Computed values

Task: estimate the r²SCAN+D4 result for an orthorhombic BaCeO3(001) slab (space group Pnma) (thickness t = 12.4 Å).
Answer: electron affinity χ 3.03 eV

Task: estimate the PBE+SOC result for a freestanding sheet of hexagonal WS2 (space group P63/mmc) (4-layer).
Answer: electron affinity χ 4.10 eV
Experimentally, WS2 (R3m) has an electron affinity of 3.62 eV (film, 1 layer, inverse photoemission with UPS).

Q: What does LDA give for the (11-20) surface of Al2O3 (space group R3m) (6.0 Å film)?
A: The electron affinity χ is 3.10 eV.
Experimentally, Al2O3 (amorphous) has an electron affinity of 3 eV.

Q: What does LDA give for an orthorhombic ordered Si0.75Ge0.25(010) slab (space group Imm2) (film thickness: 12.9 Å, termination: H)?
A: The electron affinity χ is 4.04 eV.